TaNb5N6 [P-6] / hybrid DFT (HSE06) / heat of formation -1.29 eV per atom
Bi$_2$Sc$_6$SbS$_3$ [C2/m] / hybrid DFT (HSE06) / heat of formation -1.42 eV per atom
Zn$_4$YMg [Immm] / DFT (LDA) (remark: doubtful: it includes the strain energy of another functional's geometry) / heat of formation -0.24 eV per atom
ScAgIn2 [Fm-3m] / DFT (PBEsol) / heat of formation -0.25 eV per atom
Al$_3$Ga$_3$P$_2$Sb$_4$ [P3m1] / DFT (r2SCAN) / heat of formation -0.29 eV per atom
PSeBr [R3m] / RPA@r2SCAN (remark: doubtful: it includes the strain energy of another functional's geometry) / heat of formation -0.10 eV per atom
OsSi$_4$As$_4$ [P1] / DFT (PBEsol) / heat of formation -0.17 eV per atom
Pb$_3$Sn$_2$Se$_2$Te$_3$ [R3m] / r2SCAN+rVV10 / heat of formation -0.47 eV per atom
SnIn$_2$CdO$_6$ [R$\bar{3}$] / DFT (LDA) / heat of formation -1.74 eV per atom
TlInSe$_2$ [R3m] / DFT (r2SCAN) / heat of formation -0.50 eV per atom
WNbS2Se2 [P-6m2] / r2SCAN+D3(BJ) / heat of formation -0.93 eV per atom
InLiLaNaCl$_6$ [R3] / hybrid DFT (HSE06) / heat of formation -1.95 eV per atom
BiSb3SeTe5 [Cm] / SevenNet-0+D3(BJ) (machine-learned potential) / heat of formation -0.21 eV per atom
TiGeO$_4$ [Cmmm] / rSCAN / heat of formation -2.60 eV per atom
TlWOIBr$_3$ [Cm] / rVV10 / heat of formation -1.14 eV per atom
Cs$_3$Fr$_2$HBr$_4$ [Cm] / PET-MAD-S 1.6 (machine-learned potential) / heat of formation -1.68 eV per atom
As$_3$P [P$\bar{1}$] / vdW-DF2 / heat of formation 0.04 eV per atom
ordered Cs$_{0.5}$K$_{0.5}$H [R3m] / mBEEF / heat of formation -0.28 eV per atom
HgCaC$_4$N$_4$S$_4$ [I$\bar{4}$] / hybrid DFT (HSE06) (remark: doubtful: it includes the strain energy of another functional's geometry) / heat of formation -0.10 eV per atom
NiMn$_2$CoFe$_2$ [P4mm] / MACE-MPA-0 (machine-learned potential) / heat of formation 0.03 eV per atom
Ge$_2$Te$_3$ [P$\bar{3}$1m] / BEEF-vdW / heat of formation -0.03 eV per atom
LaYAgZn [F-43m] / PET-OMat-S (machine-learned potential) / heat of formation -0.31 eV per atom
Cd5S4Te [I-4m2] / DFT (r2SCAN) / heat of formation -0.75 eV per atom
half-Heusler BiIrHf / N12 / heat of formation -0.55 eV per atom
ZnBa$_2$O$_2$ClBr [I4mm] / DFT (r2SCAN) / heat of formation -2.48 eV per atom
ordered Ga$_{0.5}$Al$_{0.5}$Sb [P2/m] / DFT (r2SCAN) / heat of formation -0.12 eV per atom
La4PSbBi2 [P2/m] / r2SCAN+D3(BJ) / heat of formation -1.45 eV per atom
InAgTe$_2$ [R3m] / hybrid DFT (HSE06) (remark: doubtful: it includes the strain energy of another functional's geometry) / heat of formation -0.34 eV per atom; vs lab value: InAgTe2 (I-42d): formation enthalpy -115 kJ/mol (at 298 K, by electromotive force measurements)
TaZr$_2$B$_6$ [P6/mmm] / DFT (PBEsol) / heat of formation -0.97 eV per atom
CoB [I4$_1$/amd] / DFT (LDA) / heat of formation -0.44 eV per atom
Nb$_2$SrO$_6$ [P$\bar{3}$1m] / DFT (r2SCAN) / heat of formation -3.15 eV per atom
RbSbTe$_2$ [R3m] / DFT (r2SCAN) / heat of formation -0.60 eV per atom